Simulation summary

CuVO4 in Imma, +3% [001] uniaxial strain by r2SCAN → calculated Eg (direct) 0.832 eV
PtSnZrSe6 in R3, (0001) plane strained biaxially by +1.6% by MS2 → calculated Eg (direct) 0.824 eV
TiHfPb2O6 in Amm2 by PBE → calculated Eg (direct) 2.291 eV
wurtzite GaP in P63mc by GW (G₀W₀@PBEsol) → calculated Eg (direct) 2.231 eV; vs experiment: GaP (P63mc): band gap = 2.19 eV (nanostructure, film, 10 K, photoluminescence excitation)
Tl3AsS3 in R3m, (11-20)-plane biaxial strain: +2%, cell clamped out of plane by GW (G₀W₀@PBE) → calculated Eg (direct) 1.538 eV
low quartz (SiO2) by LDA → calculated Eg (direct) 6.021 eV; vs experiment: SiO2 (P42/mnm): optical gap = 8.75 eV (single crystal, 290 K, optical absorption threshold)
ordered InP0.2As0.8 in I-4m2, -1.5% [110] uniaxial strain by HSE06 (remark: doubtful: the k-mesh, or the interpolation on it, may be too coarse) → calculated Eg (direct) 0.543 eV
AlGa4InN6 in Cm by revPBE → calculated Eg (direct) 1.734 eV
ordered GaTe0.5Se0.5 in R3m, (0001) plane strained biaxially by -1.5% by GW (G₀W₀@PBE) → calculated Eg (direct) 1.343 eV; vs experiment: GaTe0.5Se0.5 (alloy, monoclinic, C2/m): band gap = 1.8 eV (nanostructure, photoluminescence)
4H-ZnS in P6_3mc, (0001) plane strained biaxially by +1.6% by GW (G₀W₀@PBE) → calculated Eg (direct) 2.925 eV; vs experiment: unstrained ZnS (4H, P63mc): band gap = 3.85 eV
LuAlTa2Se8 in Cm by HSE06 → calculated Eg (direct) 1.103 eV
Cs3Cl2Br in Immm by HSE06 → calculated Eg (direct) 5.806 eV